Relaxed structures from a DFT study of interstitial Ar in HfZrO4 (Cmmm)

They can include metastable forms and reference structures, such as a clean host or a free molecule. Learned potentials proposed many of the starting structures, and made any amorphous part.

A periodic cell (ArHf12O48Zr12), relaxed in r2SCAN with forces of up to 0.11 eV/Å left:
73
Lattice="6.855 -6.8707 0 -6.855 -6.8707 0 0 0 -9.7154" pbc="T T T"
Hf -3.396 -10.229 -9.688
O -4.799 -6.896 -9.683
O -1.319 -3.497 -9.683
Hf -0.014 -0.044 -9.689
O -1.298 -10.218 -9.612
O 4.773 -6.883 -9.621
O 0.041 -12.438 -8.099
Zr 0.124 -10.327 -8.099
O 3.37 -8.977 -8.099
O -3.406 -8.92 -8.105
O 0.108 -8.199 -8.1
Zr -3.385 -6.801 -8.095
Zr 3.312 -6.85 -8.096
O 0.017 -5.611 -8.097
O -3.44 -4.747 -8.093
O 3.377 -4.746 -8.099
Zr 0.049 -3.502 -8.099
O 0 -1.374 -8.098
O -1.29 -10.218 -6.569
O 4.763 -6.887 -6.561
Hf 3.451 -10.277 -6.453
Hf -3.379 -10.222 -6.506
O -4.805 -6.894 -6.52
O -2.102 -6.903 -6.452
Hf -0.012 -6.94 -6.461
O -1.317 -3.484 -6.505
O 1.374 -3.477 -6.457
Hf -0.03 -0.04 -6.505
O 1.366 -10.305 -6.403
O 2.083 -6.906 -6.367
O 3.787 -4.737 -5.096
O -0.08 -12.472 -4.883
Zr -0.083 -10.362 -4.86
Zr -3.562 -6.974 -4.9
Zr 3.56 -6.772 -4.878
O 0.002 -5.581 -4.861
O -3.443 -4.82 -4.891
Zr 0.005 -3.44 -4.872
O 0.017 -1.35 -4.879
O -3.485 -9.039 -4.807
O 3.555 -9.03 -4.849
O -0.153 -8.206 -4.81
O -1.398 -10.377 -3.255
O 1.29 -10.503 -3.233
Ar 1.859 -8.043 -3.16
O 4.832 -7.085 -3.244
O -4.823 -6.886 -3.233
O -2.249 -6.8 -3.249
Hf -0.353 -6.766 -3.246
O 2.644 -5.742 -3.237
Hf 3.36 -3.767 -3.243
Hf -3.402 -3.599 -3.241
O -1.333 -3.59 -3.249
O 1.321 -3.411 -3.236
Hf -0.003 -0.031 -3.241
O -3.481 -9.043 -1.675
O -0.214 -8.209 -1.658
O -0.098 -12.475 -1.596
Zr -0.132 -10.37 -1.616
O 3.604 -9.045 -1.622
Zr -3.539 -6.977 -1.581
Zr 3.595 -6.762 -1.587
O 0.002 -5.583 -1.629
O -3.438 -4.825 -1.591
Zr -0.021 -3.439 -1.611
O 0.01 -1.352 -1.601
O 3.821 -4.726 -1.398
O 1.357 -10.299 -0.093
O 2.09 -6.903 -0.123
Hf 3.442 -10.284 -0.03
O -2.1 -6.887 -0.016
Hf -0.013 -6.937 -0.024
O 1.369 -3.483 -0.033

A periodic cell (ArHf12O48Zr12, charge +2), relaxed in r2SCAN with forces of up to 0.46 eV/Å left:
73
Lattice="6.855 -6.8707 0 -6.855 -6.8707 0 0 0 -9.7154" pbc="T T T"
O -1.347 -10.278 -9.699
Hf 0.029 -0.047 -9.696
Hf -3.428 -10.188 -9.612
O -4.776 -6.96 -9.648
O 4.809 -6.952 -9.534
O 0.06 -12.438 -8.13
Zr 0.035 -10.335 -8.111
O 3.366 -9.014 -8.116
O 0.053 -8.206 -8.1
Zr -3.303 -6.856 -8.107
Zr 3.213 -6.891 -8.131
O 0.082 -5.623 -8.124
O -3.432 -4.79 -8.116
O 3.342 -4.778 -8.119
Zr 0.011 -3.49 -8.122
O 0.051 -1.382 -8.11
O -3.397 -8.981 -8.02
O 4.837 -6.883 -6.744
O -4.764 -6.915 -6.553
O -1.352 -10.355 -6.521
O 1.341 -10.305 -6.456
Hf -6.791 -6.901 -6.545
Hf 0.022 -6.913 -6.459
Hf -3.433 -3.451 -6.496
O -1.351 -3.518 -6.537
O 1.338 -3.479 -6.467
Hf 3.419 -3.509 -6.46
O 2.148 -6.95 -6.352
O -2.07 -6.879 -6.444
Zr 3.837 -6.917 -5.085
O -0.095 -12.468 -4.897
Zr -0.047 -10.328 -4.878
O 3.569 -9.028 -4.872
Zr -3.556 -6.95 -4.926
O 3.47 -4.868 -4.891
O -3.479 -4.828 -4.9
Zr -0.037 -3.449 -4.889
O -0.149 -1.328 -4.909
O -3.444 -9.057 -4.843
O -0.152 -8.207 -4.832
O 0.014 -5.595 -4.826
O -1.37 -10.347 -3.263
O 1.338 -10.331 -3.263
Ar 1.964 -7.562 -3.346
O -4.859 -6.946 -3.275
Hf -3.417 -3.587 -3.266
Hf 3.407 -3.513 -3.255
O 1.306 -3.336 -3.305
Hf -0.022 -0.021 -3.257
O 4.747 -6.899 -3.249
O -2.323 -6.846 -3.242
Hf -0.439 -6.821 -3.25
O -1.355 -3.589 -3.246
O 2.712 -5.224 -2.172
O 3.534 -9.055 -1.656
O -0.107 -8.21 -1.705
O -0.037 -5.6 -1.664
O -0.021 -12.468 -1.616
Zr -0.032 -10.336 -1.641
O -3.496 -9.049 -1.646
Zr -3.607 -6.938 -1.589
O -3.498 -4.833 -1.616
Zr 0.017 -3.465 -1.648
O -0.114 -1.346 -1.626
Zr 3.746 -7.018 -1.47
O 3.94 -4.804 -1.398
O 1.344 -10.304 -0.054
O 2.11 -6.98 -0.147
O -2.094 -6.935 -0.068
Hf 0.001 -6.936 -0.048
Hf -3.424 -3.477 -0.011
O -1.337 -3.508 -0.014
O 1.369 -3.473 -0.045

A periodic cell (ArHf12O48Zr12, charge -2), relaxed in r2SCAN with forces of up to 0.12 eV/Å left:
73
Lattice="6.855 -6.8707 0 -6.855 -6.8707 0 0 0 -9.7154" pbc="T T T"
Hf -3.402 -10.284 -9.706
O -1.363 -10.305 -9.652
O 1.389 -10.205 -9.656
Hf -0.043 -6.867 -9.704
O 4.779 -6.829 -9.652
Hf 0.01 -0.01 -9.707
O -2.121 -6.747 -9.589
O -1.306 -3.487 -9.613
O 0.046 -12.43 -8.081
Zr 0.017 -10.32 -8.087
O 3.442 -8.951 -8.098
O -3.456 -8.94 -8.109
O 0.003 -8.178 -8.095
Zr 3.35 -6.857 -8.109
Zr -3.505 -6.812 -8.069
O 3.377 -4.734 -8.078
Zr 0.067 -3.46 -8.071
O 0.027 -1.331 -8.112
O 0.03 -5.545 -8.034
O -3.453 -4.73 -8.034
Hf -3.367 -10.238 -6.478
O -1.334 -10.214 -6.475
O 1.372 -10.231 -6.458
Hf 3.431 -10.238 -6.458
O -2.109 -6.932 -6.478
Hf -0.03 -6.924 -6.464
O 2.061 -6.894 -6.46
O 4.743 -6.907 -6.526
Hf 6.804 -6.905 -6.478
O -1.321 -3.329 -6.472
O -4.814 -6.878 -6.431
O 1.378 -3.392 -6.438
O -0.124 -12.438 -4.954
Zr 3.431 -6.823 -4.858
O -0.045 -5.498 -4.926
O -3.329 -4.779 -4.937
O 3.499 -4.727 -4.947
Zr 0.036 -10.298 -4.757
O -3.442 -8.982 -4.803
O 3.38 -8.984 -4.764
O 0.027 -8.123 -4.773
Zr -3.446 -6.886 -4.848
Zr 0.025 -3.365 -4.847
O 0.015 -1.285 -4.798
O 1.412 -10.968 -3.355
O -1.417 -10.442 -3.26
O 4.813 -6.84 -3.272
O -2.083 -6.731 -3.281
Hf -0.023 -6.645 -3.259
O 2.142 -6.378 -3.318
O -1.327 -3.57 -3.273
Hf 0.069 -13.57 -3.248
O -4.742 -6.877 -3.193
Hf -3.409 -3.613 -3.225
Hf 3.41 -3.533 -3.233
O 1.325 -3.436 -3.199
Ar 1.603 -8.605 -2.589
Zr 0.001 -10.299 -1.647
O -3.415 -8.999 -1.641
O 3.814 -9.036 -1.557
Zr -3.299 -6.933 -1.585
Zr 3.569 -6.85 -1.625
O -0.001 -5.491 -1.562
Zr -0.075 -3.355 -1.593
O -0.025 -1.277 -1.65
O -0.08 -12.411 -1.546
O -0.482 -8.098 -1.504
O -3.347 -4.812 -1.55
O 3.479 -4.751 -1.549
O 2.066 -6.943 -0.082
O -4.769 -6.875 -0.037
Hf -3.403 -3.418 0
O 1.346 -3.398 -0.023

A periodic cell (ArHf12O48Zr12, charge -2, atomic moments summing to 1.5 μB), relaxed in r2SCAN with forces of up to 0.22 eV/Å left:
73
Lattice="6.855 -6.8707 0 -6.855 -6.8707 0 0 0 -9.7154" pbc="T T T"
O -1.362 -10.294 -9.664
Hf -0.043 -6.869 -9.711
O 4.784 -6.878 -9.663
Hf -3.387 -3.433 -9.707
O -2.128 -6.785 -9.616
O -1.303 -3.523 -9.612
O 0.046 -12.429 -8.094
Zr 0.056 -10.319 -8.116
O -3.464 -8.959 -8.119
O 3.439 -8.976 -8.106
O -0.016 -8.196 -8.107
Zr 3.367 -6.854 -8.114
Zr -3.506 -6.837 -8.08
O 3.376 -4.744 -8.094
Zr 0.08 -3.465 -8.081
O 0.029 -1.344 -8.12
O 0.026 -5.556 -8.041
O -3.459 -4.749 -8.041
Hf -3.36 -10.259 -6.487
O -1.32 -10.236 -6.514
O 1.37 -10.233 -6.468
Hf 3.44 -10.242 -6.47
O -2.11 -6.965 -6.486
Hf -0.014 -6.93 -6.469
O 2.055 -6.94 -6.466
O 4.743 -6.934 -6.516
Hf 6.784 -6.916 -6.486
O -1.321 -3.343 -6.487
O -4.813 -6.903 -6.445
O 1.38 -3.399 -6.444
O -0.067 -12.427 -4.978
O -0.081 -5.501 -4.953
O -3.351 -4.804 -4.955
O 3.49 -4.747 -4.98
Zr -3.455 -6.931 -4.864
Zr 0.023 -3.376 -4.865
Zr 0.015 -10.301 -4.789
O -3.437 -9.012 -4.803
O 3.403 -9.038 -4.757
O 0.021 -8.135 -4.755
Zr 3.407 -6.871 -4.789
O 0.001 -1.292 -4.803
Hf 0.048 -13.565 -3.253
O 1.381 -10.91 -3.333
O -1.442 -10.463 -3.285
O -2.105 -6.7 -3.285
O 4.862 -6.712 -3.279
Hf -0.043 -6.63 -3.252
O 2.044 -6.269 -3.338
Hf -3.39 -3.674 -3.256
O -1.327 -3.606 -3.286
Hf 3.37 -3.612 -3.254
O -4.739 -6.873 -3.208
O 1.304 -3.429 -3.209
Ar 1.718 -8.59 -2.563
Zr -0.069 -10.291 -1.676
O -3.416 -9.022 -1.67
Zr 3.495 -6.881 -1.67
O -0.015 -1.28 -1.668
O 3.878 -9.096 -1.565
O -0.445 -8.082 -1.566
Zr -3.34 -6.956 -1.598
O -0.028 -5.479 -1.552
O -3.406 -4.822 -1.552
Zr -0.101 -3.346 -1.599
O -0.057 -12.403 -1.544
O 3.476 -4.771 -1.544
Hf -3.414 -10.289 -0.008
O 1.387 -10.204 -0.037
O 2.038 -6.976 -0.038
O -4.775 -6.904 -0.039
Hf 6.837 -6.882 -0.006
O 1.341 -3.399 -0.041

A periodic cell (ArHf12O48Zr12, charge -1, atomic moments summing to 0.7 μB), relaxed in r2SCAN with forces of up to 0.12 eV/Å left:
73
Lattice="6.855 -6.8707 0 -6.855 -6.8707 0 0 0 -9.7154" pbc="T T T"
O -1.35 -10.339 -9.659
Hf -0.042 -6.867 -9.711
O 4.789 -6.851 -9.65
Hf -3.38 -3.432 -9.713
Hf -0.011 -0.012 -9.711
O -2.124 -6.783 -9.63
O -1.307 -3.571 -9.597
O 0.06 -12.43 -8.092
Zr 0.091 -10.315 -8.115
O -3.452 -8.957 -8.126
O 3.409 -8.979 -8.109
O -0.003 -8.213 -8.11
Zr -3.498 -6.827 -8.08
Zr 3.369 -6.845 -8.105
O 3.362 -4.735 -8.097
Zr 0.081 -3.48 -8.079
O 0.023 -1.356 -8.12
O 0.035 -5.573 -8.037
O -3.47 -4.742 -8.042
Hf -3.373 -10.257 -6.496
O -1.313 -10.261 -6.541
O 1.366 -10.267 -6.461
Hf 3.458 -10.238 -6.472
O -2.106 -6.959 -6.484
Hf -0.013 -6.937 -6.465
O 2.057 -6.922 -6.458
O 4.747 -6.923 -6.516
Hf 6.793 -6.924 -6.493
O -1.321 -3.367 -6.488
O -4.812 -6.902 -6.449
O 1.385 -3.419 -6.44
O -0.074 -12.441 -4.954
O 3.546 -4.726 -4.963
Zr -0.009 -10.342 -4.87
Zr -3.451 -6.922 -4.865
O -0.087 -5.524 -4.94
O -3.385 -4.787 -4.929
Zr 0.024 -3.404 -4.865
O -3.442 -9.004 -4.813
O 3.403 -9.019 -4.772
O 0.043 -8.184 -4.758
Zr 3.405 -6.853 -4.802
O -0.001 -1.313 -4.817
O 2.057 -6.26 -3.351
Hf 0.032 -13.64 -3.251
O 1.281 -10.76 -3.323
O -1.384 -10.325 -3.277
O -2.098 -6.723 -3.283
Hf -0.033 -6.678 -3.251
O 4.843 -6.748 -3.272
Hf -3.397 -3.635 -3.266
O -1.344 -3.587 -3.296
Hf 3.355 -3.579 -3.26
O -4.752 -6.852 -3.215
O 1.308 -3.429 -3.202
Ar 1.8 -8.557 -2.498
O -3.407 -9.011 -1.661
O -0.007 -1.297 -1.651
O -0.075 -12.41 -1.565
Zr -0.162 -10.324 -1.621
O -0.414 -8.122 -1.564
Zr -3.356 -6.936 -1.604
Zr 3.513 -6.852 -1.638
O -0.037 -5.499 -1.567
O -3.434 -4.799 -1.58
O 3.526 -4.747 -1.562
Zr -0.141 -3.363 -1.597
O 3.946 -9.078 -1.526
O 1.357 -10.234 -0.099
O 1.334 -3.415 -0.052
O 2.047 -6.951 -0.031
O -4.775 -6.894 -0.037
Hf 3.402 -3.409 -0.003

A periodic cell (ArHf12O48Zr12, charge +1, atomic moments summing to 0.9 μB), relaxed in r2SCAN with forces of up to 0.19 eV/Å left:
73
Lattice="6.855 -6.8707 0 -6.855 -6.8707 0 0 0 -9.7154" pbc="T T T"
O -4.791 -6.932 -9.665
O -1.331 -3.454 -9.706
Hf -0.006 -0.038 -9.693
Hf -3.403 -10.226 -9.64
O -1.308 -10.195 -9.646
O 4.777 -6.921 -9.598
O 0.063 -12.429 -8.12
Zr 0.083 -10.323 -8.094
O 3.361 -9.007 -8.102
O 0.081 -8.199 -8.068
Zr 3.245 -6.883 -8.137
Zr -3.344 -6.843 -8.103
O 0.058 -5.612 -8.109
O -3.436 -4.78 -8.127
O 3.355 -4.776 -8.095
Zr 0.031 -3.492 -8.109
O 0.051 -1.373 -8.109
O -3.413 -8.964 -8.037
O 4.842 -6.91 -6.711
O -1.339 -10.329 -6.535
Hf -6.781 -6.894 -6.538
O -4.758 -6.909 -6.514
O -2.067 -6.866 -6.461
Hf -3.416 -3.47 -6.483
O -1.332 -3.524 -6.532
O 1.349 -3.464 -6.458
Hf 3.436 -3.451 -6.463
O 1.353 -10.298 -6.414
Hf 0.022 -6.908 -6.438
O 2.146 -6.95 -6.356
Zr 3.82 -6.892 -5.071
O 3.541 -4.849 -4.959
O -0.117 -12.466 -4.899
Zr -0.089 -10.325 -4.865
O 3.631 -9.054 -4.891
Zr -3.503 -6.998 -4.909
O -3.457 -4.84 -4.891
Zr -0.023 -3.424 -4.88
O -0.089 -1.322 -4.904
O -3.438 -9.067 -4.815
O -0.217 -8.2 -4.834
O 0.057 -5.578 -4.815
Ar 1.926 -7.801 -3.446
O 1.317 -10.388 -3.256
O 4.785 -6.958 -3.259
O -4.832 -6.913 -3.275
Hf -3.414 -3.607 -3.258
O 1.299 -3.3 -3.281
Hf -0.002 -0.008 -3.251
O -1.391 -10.374 -3.249
O -2.269 -6.825 -3.225
Hf -0.379 -6.755 -3.207
Hf 3.364 -3.674 -3.191
O -1.347 -3.597 -3.243
O 2.503 -5.494 -2.626
O -3.502 -9.052 -1.65
O 3.524 -9.036 -1.658
O -0.094 -8.191 -1.699
O -0.028 -12.459 -1.608
Zr -0.076 -10.34 -1.629
Zr -3.591 -6.965 -1.588
O -0.111 -5.57 -1.587
O -3.468 -4.828 -1.602
Zr 0.002 -3.435 -1.633
O -0.054 -1.332 -1.619
Zr 3.642 -6.89 -1.542
O 3.919 -4.753 -1.363
O 1.349 -10.297 -0.061
O 2.078 -6.949 -0.118
O -2.107 -6.957 -0.042
Hf -0.018 -6.941 -0.015
O 1.375 -3.491 -0.046
Hf -3.418 -3.437 -0.025

A periodic cell (ArHf12O48Zr12, charge +2), relaxed in r2SCAN with forces of up to 0.33 eV/Å left:
73
Lattice="6.855 -6.8707 0 -6.855 -6.8707 0 0 0 -9.7154" pbc="T T T"
O -1.426 -10.351 -9.691
O 1.309 -10.313 -9.693
Hf -6.819 -6.881 -9.69
Hf 0.087 -6.894 -9.7
O 2.122 -6.81 -9.706
O 1.345 -3.607 -9.686
O -4.714 -6.822 -9.619
O -2.082 -7.599 -9.471
O 0.003 -12.436 -8.075
Zr -0.039 -10.32 -8.073
O 3.401 -8.95 -8.092
O 0.137 -8.223 -8.054
Zr 3.489 -6.913 -8.074
O -0.078 -5.599 -8.063
O 3.449 -4.776 -8.081
O -3.455 -4.58 -8.06
Zr -0.076 -3.498 -8.079
O 0.038 -1.361 -8.073
Ar -4.004 -8.93 -8.039
Zr -3.326 -6.483 -8.039
O -1.432 -10.354 -6.475
Hf -6.819 -6.877 -6.456
O -2.065 -6.927 -6.486
O -4.716 -6.785 -6.507
O -1.387 -3.426 -6.461
O 1.311 -10.324 -6.449
Hf 3.376 -10.217 -6.423
Hf 0.057 -6.909 -6.445
O 4.792 -6.859 -6.439
O 2.137 -6.8 -6.436
O 1.334 -3.622 -6.448
Hf 3.401 -3.853 -6.257
O -3.473 -9.091 -4.963
O 0.009 -8.234 -4.859
Zr -3.397 -6.931 -4.851
O -3.422 -4.814 -4.886
O 0.047 -1.357 -4.869
O 0.005 -12.454 -4.817
Zr -0.034 -10.337 -4.833
O 3.403 -9.037 -4.787
Zr 3.455 -6.996 -4.797
O -0.036 -5.595 -4.819
Zr -0.036 -3.481 -4.839
O 3.454 -4.883 -4.638
O -1.38 -10.251 -3.211
O 1.312 -10.343 -3.235
Hf -3.458 -10.201 -3.229
O -4.73 -6.966 -3.215
O -2.1 -6.988 -3.187
O 2.093 -6.983 -3.226
O 4.812 -6.998 -3.211
Hf 0.017 -6.921 -3.218
Hf -3.453 -3.585 -3.226
O -1.371 -3.499 -3.205
O 1.329 -3.423 -3.244
Hf 0.018 -0.061 -3.219
O 3.445 -4.883 -1.802
O 3.411 -9.041 -1.651
O 0.017 -12.453 -1.615
Zr -0.013 -10.339 -1.611
O 0.008 -8.22 -1.569
Zr -3.469 -6.961 -1.581
Zr 3.451 -7.001 -1.642
O 0.1 -5.585 -1.645
O -3.556 -4.793 -1.605
Zr 0.002 -3.48 -1.61
O 0.067 -1.356 -1.566
O -3.537 -9.114 -1.506
Hf 3.409 -3.843 -0.188
O -2.03 -6.146 -0.149
Hf 3.378 -10.263 -0.043
O 4.789 -6.848 -0.004
O -1.38 -3.454 -0.001

A periodic cell (ArHf12O48Zr12), relaxed in r2SCAN with forces of up to 0.15 eV/Å left:
73
Lattice="6.855 -6.8707 0 -6.855 -6.8707 0 0 0 -9.7154" pbc="T T T"
O -1.349 -10.315 -9.658
O 4.816 -6.86 -9.666
Hf -0.078 -6.748 -9.684
O -1.322 -3.486 -9.663
Hf 3.398 -3.412 -9.695
Hf 0.092 -0.092 -9.679
O -2.104 -6.497 -9.471
O 3.403 -8.952 -8.153
O 0.017 -8.175 -8.173
O 0.053 -12.418 -8.12
Zr 0.08 -10.293 -8.1
O -3.413 -8.943 -8.115
Zr -3.53 -6.808 -8.065
Zr 3.357 -6.847 -8.116
O 3.412 -4.726 -8.077
Zr 0.038 -3.447 -8.07
O 0.027 -1.332 -8.069
O 0.019 -5.538 -8.013
O -3.544 -4.687 -8.015
Hf -3.37 -10.254 -6.48
O -1.296 -10.275 -6.495
O 1.348 -10.191 -6.455
Hf 3.443 -10.191 -6.47
O -2.109 -6.921 -6.472
Hf -0.045 -6.948 -6.469
O 2.055 -6.914 -6.466
O 4.743 -6.873 -6.501
O -4.844 -6.83 -6.45
Hf 6.779 -6.829 -6.484
O -1.337 -3.359 -6.477
O 1.384 -3.408 -6.466
O -3.461 -4.72 -4.956
O -0.029 -12.422 -4.861
Zr -3.515 -6.848 -4.864
O -0.009 -5.517 -4.946
O 3.492 -4.717 -4.898
Zr 0.032 -3.415 -4.877
O 0.022 -1.318 -4.874
Zr 0.047 -10.306 -4.832
O -3.407 -8.961 -4.826
O 3.377 -8.966 -4.752
Zr 3.396 -6.845 -4.838
O 0.026 -8.158 -4.733
O -2.107 -6.513 -3.419
Hf -6.756 -6.921 -3.275
O 4.83 -6.878 -3.273
Hf -0.096 -6.665 -3.272
O 2.149 -6.563 -3.254
O -1.32 -3.524 -3.275
O 1.338 -10.611 -3.24
O -1.341 -10.267 -3.244
O -4.723 -6.894 -3.176
Hf -3.4 -3.582 -3.245
Hf 3.4 -3.453 -3.25
O 1.347 -3.428 -3.237
Ar 1.245 -8.462 -1.99
O -0.093 -12.523 -1.599
Zr -0.185 -10.589 -1.589
O -3.466 -8.997 -1.625
O 3.646 -9.033 -1.62
O -1.039 -7.729 -1.56
Zr -3.065 -6.952 -1.582
Zr 3.61 -6.832 -1.617
O 0.141 -5.466 -1.601
O -3.368 -4.806 -1.59
O 3.598 -4.732 -1.596
Zr -0.041 -3.406 -1.613
O -0.001 -1.337 -1.629
O 1.326 -10.356 -0.085
O -4.722 -6.919 -0.055
O 2.09 -6.8 -0.045
Hf -3.402 -3.487 -0.006
O 1.343 -3.416 0

A periodic cell (ArHf12O48Zr12), relaxed in r2SCAN with forces of up to 0.16 eV/Å left:
73
Lattice="6.855 -6.8707 0 -6.855 -6.8707 0 0 0 -9.7154" pbc="T T T"
O 1.257 -10.428 -9.659
O -2.075 -6.851 -9.714
O 2.07 -6.851 -9.675
Hf -3.518 -3.528 -9.703
O -0.121 -12.425 -8.101
Zr -0.149 -10.302 -8.113
O -3.416 -9.012 -8.148
O 3.459 -9.008 -8.114
O -0.085 -8.189 -8.123
Zr -3.473 -6.955 -8.13
Zr 3.512 -6.904 -8.113
O -0.035 -5.513 -8.116
O -3.457 -4.832 -8.094
O 3.455 -4.779 -8.112
Zr -0.08 -3.382 -8.125
O -0.045 -1.279 -8.139
O 1.294 -10.359 -6.617
O 2.039 -6.88 -6.605
O 1.296 -3.348 -6.56
Hf -0.005 -13.708 -6.478
O -4.779 -6.918 -6.523
O -2.096 -6.853 -6.513
Hf -0.032 -6.845 -6.531
Hf -3.458 -3.516 -6.524
Hf 3.389 -3.454 -6.48
O -1.377 -3.405 -6.46
O -1.37 -10.367 -6.381
O 4.729 -6.846 -6.375
O 3.031 -9.022 -5.068
O 0.338 -12.424 -4.893
Zr 0.168 -10.268 -4.889
O -3.435 -8.924 -4.916
O 0.096 -8.158 -4.911
Zr 3.186 -6.991 -4.91
Zr -3.401 -6.763 -4.923
O -0.025 -5.539 -4.895
O 3.101 -4.675 -4.902
Zr 0.043 -3.462 -4.892
O -0.045 -1.308 -4.871
O -3.415 -4.706 -4.83
Ar 5.015 -5.649 -3.668
Hf -3.471 -10.142 -3.267
O -1.31 -10.095 -3.272
O -2.079 -6.876 -3.287
Hf -0.045 -6.88 -3.258
O -1.337 -3.466 -3.279
O 1.383 -10.242 -3.217
Hf 3.496 -9.96 -3.23
O 4.245 -7.941 -3.232
Hf -6.577 -7.021 -3.233
O -4.67 -6.976 -3.233
O 1.985 -6.71 -3.241
O 1.311 -3.274 -3.226
O 0.035 -12.438 -1.722
O -3.389 -4.707 -1.693
O 3.367 -4.745 -1.692
Zr 0.021 -10.272 -1.647
O -3.447 -8.944 -1.601
O 0.028 -8.162 -1.609
Zr 3.312 -6.944 -1.623
Zr -3.325 -6.775 -1.615
O -0.051 -5.545 -1.636
Zr -0.045 -3.462 -1.626
O -0.006 -1.319 -1.607
O 3.084 -9.007 -1.399
O -1.394 -10.333 -0.081
O -4.777 -6.818 -0.052
O 4.755 -6.846 -0.101
Hf -0.014 -13.679 -0.029
Hf 0.011 -6.844 0.001
Hf 3.381 -3.49 -0.05
O -1.406 -3.415 -0.043
O 1.299 -3.448 -0.009

A periodic cell (ArHf12O48Zr12, charge -1, atomic moments summing to 0.7 μB), relaxed in r2SCAN with forces of up to 0.18 eV/Å left:
73
Lattice="6.855 -6.8707 0 -6.855 -6.8707 0 0 0 -9.7154" pbc="T T T"
Hf -0.043 -6.88 -9.684
Hf -3.361 -3.47 -9.667
Hf 3.366 -3.393 -9.698
Hf 0.001 -0.055 -9.673
O -1.368 -10.345 -9.593
O -2.116 -6.857 -9.643
O 4.758 -6.82 -9.625
O -1.307 -3.489 -9.599
O 0.321 -12.52 -8.069
O 3.322 -9.009 -8.091
O -3.404 -8.93 -8.087
O 0.074 -8.211 -8.102
Zr 3.242 -6.952 -8.057
Zr -3.533 -6.82 -8.06
O 2.586 -4.519 -8.123
Zr 0.346 -3.578 -8.082
O 0.059 -1.411 -8.106
Zr 0.185 -10.303 -8.049
O -0.039 -5.598 -8.025
O -3.469 -4.745 -8.018
Ar 4.868 -5.091 -7.407
O -2.128 -6.896 -6.453
O -1.293 -3.457 -6.497
O 1.388 -10.303 -6.384
Hf -3.48 -10.1 -6.391
O -1.29 -9.899 -6.358
O 4.783 -7.354 -6.365
O -4.773 -7.014 -6.377
Hf -0.068 -6.983 -6.414
O 1.986 -6.994 -6.391
Hf -3.333 -3.354 -6.413
Hf 0.002 -0.209 -6.438
O 1.336 -3.198 -6.293
O -0.078 -12.432 -4.93
Zr 3.44 -6.878 -4.878
O -0.023 -5.564 -4.858
O 3.446 -4.723 -4.912
Zr -0.023 -10.296 -4.814
Zr -3.421 -6.83 -4.801
O -3.416 -4.744 -4.843
Zr -0.079 -3.459 -4.81
O -3.462 -8.953 -4.724
O 3.356 -9.011 -4.74
O 0.033 -8.182 -4.721
O 0.012 -1.341 -4.717
Hf -0.018 -13.668 -3.212
O -1.382 -10.369 -3.203
Hf 3.346 -10.331 -3.18
O -4.782 -6.782 -3.192
O -2.068 -6.838 -3.21
Hf 0.041 -6.825 -3.186
O 2.092 -6.829 -3.167
O 4.764 -6.791 -3.218
O -1.416 -3.455 -3.226
O 1.302 -3.512 -3.191
Hf 3.368 -3.508 -3.199
O 1.302 -10.35 -3.144
O -3.401 -8.991 -1.634
O 3.489 -9.003 -1.567
O -0.075 -8.191 -1.587
Zr -3.395 -6.894 -1.595
Zr 3.467 -6.891 -1.574
O -0.041 -5.526 -1.551
O -3.404 -4.775 -1.553
Zr -0.125 -3.4 -1.593
O -0.1 -1.295 -1.647
O -0.026 -12.412 -1.543
Zr -0.099 -10.311 -1.549
O 3.428 -4.757 -1.542
O 1.316 -3.202 -0.163
O 1.361 -10.296 -0.014
O -4.768 -6.945 -0.035
O 2.028 -6.881 -0.038

A periodic cell (ArHf12O48Zr12, charge +2), relaxed in r2SCAN with forces of up to 0.41 eV/Å left:
73
Lattice="6.855 -6.8707 0 -6.855 -6.8707 0 0 0 -9.7154" pbc="T T T"
O -1.369 -10.401 -9.663
Hf 3.432 -10.186 -9.69
Hf 6.803 -6.871 -9.673
O -4.827 -6.829 -9.687
O -2.098 -6.814 -9.662
Hf -0.027 -6.848 -9.679
O 2.069 -6.827 -9.695
O 4.704 -6.811 -9.665
Hf 3.4 -3.6 -9.665
O 1.31 -3.499 -9.683
O -1.383 -3.426 -9.673
Zr 0.123 -10.316 -8.173
O -3.516 -8.938 -8.247
O 0.03 -8.199 -8.084
Zr -3.474 -6.832 -8.093
O -3.519 -4.759 -8.149
Zr -0.037 -3.436 -8.069
O -0.059 -1.319 -8.06
O -0.022 -12.406 -8.037
O 3.36 -8.996 -8.006
Zr 3.357 -6.865 -8.035
O 0.013 -5.554 -8.024
O 3.317 -4.721 -7.953
O -1.384 -9.763 -6.659
Hf -3.565 -10.006 -6.615
O -2.119 -6.901 -6.465
Hf -3.494 -3.609 -6.492
O -1.421 -3.507 -6.464
O 1.286 -10.382 -6.426
O -4.79 -6.974 -6.446
O 2.08 -6.971 -6.365
Hf -0.017 -6.904 -6.433
O 4.731 -6.896 -6.424
Hf 6.836 -6.859 -6.431
O 1.277 -3.323 -6.422
O -1.785 -11.04 -5.954
O 0.092 -12.457 -4.779
Zr -0.086 -10.324 -4.828
O 3.424 -9.227 -4.834
O -3.455 -9.029 -4.826
O -0.025 -8.217 -4.807
Zr 3.513 -7.323 -4.826
Zr -3.431 -6.9 -4.82
O -0.02 -5.556 -4.813
O -3.488 -4.854 -4.809
Zr -0.157 -3.424 -4.813
O -0.163 -1.334 -4.825
Ar 2.734 -4.906 -4.734
O -1.461 -10.258 -3.193
O 1.268 -10.342 -3.229
O -4.775 -7.011 -3.173
O -2.116 -6.952 -3.18
O 2.083 -7.013 -3.246
Hf -0.009 -6.914 -3.197
O 4.738 -6.843 -3.242
Hf -3.513 -3.568 -3.153
O -1.423 -3.499 -3.181
O 1.295 -3.284 -3.201
Hf -0.004 -0.025 -3.188
Hf -3.488 -9.929 -2.989
O 3.351 -4.689 -1.709
O -0.038 -12.426 -1.602
Zr -0.087 -10.317 -1.619
O 3.417 -8.975 -1.643
O -0.043 -8.203 -1.558
Zr 3.389 -6.85 -1.612
O 0.004 -5.555 -1.613
Zr -0.028 -3.442 -1.583
Zr -3.451 -6.798 -1.541
O -3.476 -4.748 -1.52
O -0.081 -1.33 -1.549
O -3.438 -8.911 -1.357
O 1.342 -10.258 -0.056
